orthorhombic Fe4Ni (Fmmm, orthorhombic) | DFT-r2SCAN | middle principal plasma frequency normalised by the highest: 0.99 | flat-surface solar absorptance: 36 % | visible light transmittance of a film 10 nm thick: 24 % | LSPR quality factor −ε′/ε″ (λ = 633 nm): 0.14 | R at 633 nm: 56 % | reflectance difference between polarizations at 633 nm: 4 points
tetragonal Pt5Au4 (I4/mmm, tetragonal), (411) face | DFT-r2SCAN | E_surf: 1.4 J m-2
Zr6RhBi2 (P-62m) | DFT-r2SCAN | density ρ: 8.73 g/cm3 | energy relative to the most stable decomposition products: -48 meV per atom | cohesive energy Ec: 5.43 eV atom⁻¹ | DOS at the Fermi level: 0.61 per eV per atom
monoclinic GeTeSe (P21/m, monoclinic), (10-1) face | r2SCAN+rVV10 | WF: 4.7 eV
orthorhombic Pd4BiAs3 (Imm2, orthorhombic) | Meep, on r2SCAN+rVV10 | dense-line contrast of the mask: 93.9 % | mask's best-focus shift between two pitches: 10.7 nm
rhombohedral LaLuAl4 (R-3m, rhombohedral) | r2SCAN+rVV10 | fully quasi-harmonic mean linear thermal expansivity at T = 300 K computed with r2SCAN: 11.8 ppm/°C | fraction of the positive contribution to thermal expansion canceled by modes with negative Grüneisen parameters at 300 K (dispersion-corrected r2SCAN): 0.00 %
Sc2Al (P63/mmc) | DFT-r2SCAN | mean atomic volume: 21 Å³/atom
vaterite-type erbium orthoborate (C2/c, monoclinic) | DFT-HSE06 (remark: 4f levels left out) | calculated band gap: 7.5 eV
LaPd5 (P6/mmm) | phonons alone in PBEsol, at 300 K | electron mean free path at 300 K: 3.9 nm
orthorhombic CaZn (Cmcm, orthorhombic) | DFT-r2SCAN | density ρ: 3.36 g/cm3 | energy relative to the most stable decomposition products: -4 meV per atom | cohesive energy Ec: 2.03 eV atom⁻¹ | DOS at the Fermi level: 0.75 per eV per atom; vs experimental value: density 3.23 g/cm³ (CrB type, X-ray density, X-ray diffraction)
cubic La4Bi3 (I-43d, cubic) | hybrid HSE06, Reuss's bound at 300 K | HSE06-calculated bulk modulus in the Reuss approximation at T = 300 K: 49.8 GPa
rhombohedral Nb3Mo3AlSn (R3, rhombohedral) | DFT-r2SCAN | incompressibility: 199 GPa
orthorhombic PbIn2Te4 (Cccm, orthorhombic) | r2SCAN+rVV10 | density ρ: 6.52 g/cm3 | energy relative to the most stable decomposition products: 27 meV per atom | cohesive energy Ec: 3.05 eV atom⁻¹
trigonal CaSb4Te7 (P-3m1, trigonal) | HSE06+D3 | magnetization M: 0.0 μ_B/atom
orthorhombic CaPdZn (Pnma, orthorhombic), (210) face | DFT-r2SCAN | E_surf: 0.9 J m-2
PrMo2Si2C (P4/mmm) | anisotropic Eliashberg theory in r2SCAN | anisotropic Migdal–Eliashberg critical temperature Tc (r²SCAN, SOC-corrected where applicable): 9.2 K
trigonal Ni3Be2Si (P-3m1, trigonal) | DFT-PBEsol | magnetization M: 0.0 μ_B/atom
monoclinic Sr2SiS4 (P21, monoclinic) | DFT-HSE06 | calculated minimum direct band gap: 4.15 eV; vs experimental value: Sr2SiS4 (monoclinic P21/m): band gap 4.35 eV (powder, diffuse reflectance)
orthorhombic La3Mg4Si4 (Immm, orthorhombic) | DFT-r2SCAN | bandwidth of hyperbolic dispersion: 0.00 eV | chroma: 5 | L* value: 75 | CIE a*: 1 | b*: -5 | minimum ħω_p over polarizations: 2.17 eV
orthorhombic Sc2HfSe4 (Cmmm, orthorhombic) | DFT-r2SCAN | mean atomic volume: 22 Å³/atom
tetragonal Mg2MnPd6 (P42/mnm, tetragonal) | DFT-r2SCAN (remark: the magnetic order is undecided) | magnetization M: 0.5 μ_B/atom
orthorhombic MgAuZn (Pnma, orthorhombic) | DFT-r2SCAN | G: 13 GPa | elastic modulus (E): 38 GPa
D019 Fe3Ga | DFT-r2SCAN | maximum local magnetic moment: 2.61 Bohr magnetons | magnetisation μ0M: 1.77 T | Fermi-level spin polarization magnitude: 22 % | energy change from FM to the most stable non-FM ordering: 61 meV per magnetic atom; vs experimental value: Fe3Ga (Fm-3m): ordered moment 2.18 μB (for Fe, 298 K, site D)
hexagonal ScPtIn (P-62m, hexagonal) | r2SCAN, from the optical spectrum | free-carrier plasma frequency ωp: 3.79 eV